Computed values

formula, space group, case, expt., functional, remark, result
LiCd5O3F5, #160, -0.5% equibiaxial strain in (0001), -, DFT-PBEsol, -, unit-cell parameter a 6.663 Å; lattice constant c 16.20 Å; D_calc 5.694 g/cm³; average distance from each atom to its closest neighbor 2.141 Å; shortest O nearest-neighbour distance 2.125 Å; distance from oxygen to the furthest atom in its first coordination sphere 2.236 Å
2H-CuScO2, -, -, "volume = 12.77 Å³/atom (100 K, diffraction)", PET-OMat-S (machine-learned potential), -, average volume per atom 13.1 Å3/atom
ThCu2H2, P6/mmm, -, -, DFT (LDA), -, density of states within about 0.2 eV of the Fermi energy 0.497 states/eV per atom
Si2CGe, #156, uniaxially strained by -2.25% along [0001], -, PBE+D3(BJ), -, density of states within about 0.4 eV of the Fermi energy 0.155 states/eV per atom
TaNbP2, #187, pressure: 8 GPa, -, PBE+rVV10L, -, density of states within about 0.2 eV of the Fermi energy 0.162 states/eV per atom; mean magnitude of the group velocity on the Fermi surface 3.696 10⁵ m/s
NiO, Fm-3m, -, -, DFT-PBE, not the ground state, magnetic moment 0.77 μB per atom
InCuO, #13, "+4.5% strain along [100], no Poisson relaxation", -, DFT-PBEsol, -, average distance from each atom to its closest neighbor 1.993 Å; shortest Cu nearest-neighbour distance 1.809 Å; distance from copper to the furthest atom in its first coordination sphere 1.815 Å
La2YAlO6, #123, -, -, hybrid DFT (HSE06), -, calculated energy band gap 3.23 eV
SiGe, #53, -3% equibiaxial strain in (001), -, DFT (r2SCAN), -, lowest zone-centre optic mode frequency (negative when imaginary) 81.07 1/cm
Cd4S2SeTe, I-4m2, -, -, MACE-MPA-0 (machine-learned potential), without LO-TO splitting, highest optical phonon frequency at Γ 233 1/cm
ilmenite NaSbO3, -, +1% equibiaxial strain in (0001), "unstrained NaSbO3 (ilmenite, R-3): band gap = 3.6 eV", DFT (r2SCAN), -, calculated lowest direct band-gap energy E_dir 3.572 eV
PdNi3Si4, #6, -, -, DFT-PBEsol, -, density of states within about 0.2 eV of the Fermi energy 0.260 states/eV per atom; VRH shear modulus G 82.76 GPa; VRH Young's modulus 215.5 GPa
cubic SrTiO3, Pm-3m, -, "highest zone-centre phonon = 546 cm⁻¹ (cubic perovskite, earlier experimental reports)", PET-OMat-S (machine-learned potential), without LO-TO splitting, highest optical phonon frequency at Γ 509 1/cm
In3Ga2P4As, #160, pressure: 2 GPa, -, DFT-PBEsol, -, electron effective mass 0.07 m0
Cr3Ge, #221, -, -, PET-OMat-S (machine-learned potential), -, average volume per atom 12.4 Å3/atom
C11b NbSi2, -, -, -, DFT-PBE, -, density of states within about 0.2 eV of the Fermi energy 0.314 states/eV per atom; mean magnitude of the group velocity on the Fermi surface 6.759 10⁵ m/s